Computed values

| Compound | Space group | System | Method | Formation energy [eV atom⁻¹] | measured |
|---|---|---|---|---|---|
| Cu2SnS3 | Cc | - | SevenNet-0 (machine-learned potential) | -0.3 | formation enthalpy -263.8 kJ/mol (powder, measured enthalpy of 2CuS + SnS reaction) |
| AlCo₅Ni₆ | No. 71 | - | PBEsol | -0.1 | - |
| CuAgCo₂ | No. 139 | - | r2SCAN | 0.3 | - |
| beta-ZnP₂ | - | - | PBEsol | -0.2 | ZnP2 (tetragonal, P41212): formation enthalpy -0.3513 eV/atom (298 K) |
| Ni₂CoTe₂ | No. 72 | - | r2SCAN | 0.0 | - |
| CsRbKCdF5 | Imm2 | - | SOGGA | -2.5 | - |
| Sn₂TiSe₆ | No. 12 | 2D sheet, 1 ML | r2SCAN+D3(BJ) | -0.6 | - |
| MgIrZn | I4mm | - | PET-OMAD-S (machine-learned potential) | -0.3 | - |